Simulation summary

Sc2IrCo [Fm-3m] by GGA-PBEsol → net magnetization 0.05 μ_B/atom
SrCaSc$_{4}$O$_{8}$ [#216], +0.75% biaxial strain in the (110) plane by HSE06+BSE → binding energy of the lowest zero-momentum exciton 0.741 eV, optical gap (lowest bright exciton) 5.048 eV, 589 nm refractive index with excitonic contributions included 2.042
Pt$_{3}$SSe$_{2}$Te$_{3}$ [#156], +3% uniaxial strain along [1-100], other dimensions held by HSE06+D3(BJ) → density of states within about 0.2 eV of the Fermi energy 0.246 states/eV per atom, E(ε) − E(0) 12.39 meV/atom, axial stress under uniaxial loading (tensile positive) 6.055 GPa
TaCo$_{3}$Zn$_{2}$ [#123] by HSEsol (remark: doubtful: the cell isn't fully relaxed) → calculated band gap 0.00 eV
KLiTe [#187] by r²SCAN (remark: doubtful) → hole effective mass (harmonic mean over directions) 0.779 m0
Cd$_{5}$HgSe$_{3}$Te$_{3}$ [#156] by r²SCAN (remark: without LO-TO splitting) → top zone-centre optical mode 191 cm⁻¹
W$_{2}$NiAl$_{3}$ [#166], on the lattice of Ta2NiAl3 by GGA-PBEsol (remark: without LO-TO splitting) → top zone-centre optical mode 558 cm⁻¹
GaMoO$_{4}$F [#129], at 4 GPa by HSE06 → ΔV/V -3.641 %
CaB2C2 [I4/mcm] by r²SCAN → E$_{form}$ -0.48 eV/atom
CdHg$_{4}$Se$_{2}$Te$_{3}$ [#160] by GAM → frequency of the lowest Γ-point optical mode (negative values denote imaginary frequencies) 15.93 cm⁻¹
isoferroplatinum (FePt$_{3}$), +3% uniaxial strain along [110] by MACE-MPA-0 (machine-learned potential) (remark: not the ground state) → E(ε) − E(0) 9.486 meV/atom, axial stress under uniaxial loading (tensile positive) 6.221 GPa
Ga$_{2}$Sc$_{2}$BN$_{5}$ [#44] by r²SCAN → average electron effective mass 0.31 m0
SrPdH$_{4}$ [#71] by LDA → E$_{form}$ -0.53 eV/atom
beta-cristobalite SiO$_{2}$ [#122], +0.8% biaxial strain in the (001) plane by HSE06 → mean atomic volume 15.7 Å³/atom [experiment: unstrained SiO2 (P3221): volume 12.56 Å³/atom (298 K, diffraction)]
Ru$_{2}$Pt [#189], on the lattice of Ru2Ni by GGA-PBEsol → room-temperature resistivity 13.8 uOhm cm
HfTaGaC [P-3m1] by HSE06 (remark: without LO-TO splitting) → top zone-centre optical mode 660 cm⁻¹